With r²SCAN, we obtain for La2P (I4/mmm) (-1.5% biaxial strain in the (001) plane) a density of states within about 0.2 eV of the Fermi level of 1.165 states/eV per atom, an energy relative to the unstrained cell of 5.063 meV/atom and a mean in-plane stress, positive in tension of -1.973 GPa. Calculations on Ti3Cu4 (I4/mmm, #139) (+2.4% biaxial strain parallel to (001), zero out-of-plane strain) with GGA-PBEsol yield a density of states within about 0.2 eV of the Fermi level of 0.538 states/eV per atom, a spin polarisation near the Fermi level of 3.23 %, a largest spin moment on one atom of 0.246 μB and an energy relative to the unstrained cell of 13.47 meV/atom. As measured, unstrained Ti3Cu4 (I4/mmm) has an ordered moment of 0.17 μB (single crystal, for Ti, 5 K, single-crystal neutron diffraction). With LDA (VWN), we obtain for TaSiGe (P3112, #151) (remark: doubtful: the average over energy may be far from the value at the Fermi level itself, and can even change the other way) a density of states within about 0.2 eV of the Fermi level of 0.355 states/eV per atom. Calculations on FeCo2Sn (P4/mmm, #123) (+1.6% isotropic strain within the (001) plane) with GGA-PBEsol yield a density of states within about 0.2 eV of the Fermi level of 0.825 states/eV per atom, a mean Fermi velocity of 2.569 10⁵ m/s, a spin polarisation near the Fermi level of -51.71 %, a largest spin moment on one atom of 2.834 μB, an energy relative to the unstrained cell of 1.594 meV/atom and a mean in-plane stress, positive in tension of 1.793 GPa. Calculations on alpha-CTa2 (external pressure of 2.5 GPa) with r²SCAN yield a density of states within about 0.2 eV of the Fermi level of 0.223 states/eV per atom and a mean Fermi velocity of 5.019 10⁵ m/s. Calculations on Zr2Ti2C3N (R-3m, #166) with HSE yield a density of states within about 0.2 eV of the Fermi level of 0.175 states/eV per atom. Calculations on La2Ni4ZnGa3 (P-4m2) (+1.2% uniaxial strain along [110]) with GGA-PBEsol yield a density of states within about 0.2 eV of the Fermi level of 0.778 states/eV per atom and a uniaxial stress, positive in tension of 0.047 GPa. With rMS-RPBEl, we obtain for TiNi6Pb (P4/mmm, #123) a density of states within about 0.2 eV of the Fermi level of 0.510 states/eV per atom. With LAK, we obtain for Ga4Bi3N (Pm-3m, #221) a density of states within about 0.2 eV of the Fermi level of 0.748 states/eV per atom. Calculations on Hf3Te4 (C2/m) (at 4.5 GPa) with GGA-PBEsol yield a density of states within about 0.2 eV of the Fermi level of 0.444 states/eV per atom. Calculations on HfSTe (Aem2, #39) with LDA yield a density of states within about 0.2 eV of the Fermi level of 0.232 states/eV per atom. Calculations on Pt2In3 (P-3m1, #164) (-4.5% axial strain along [0001] at fixed cross-section) with WC yield a density of states within about 0.2 eV of the Fermi level of 0.233 states/eV per atom.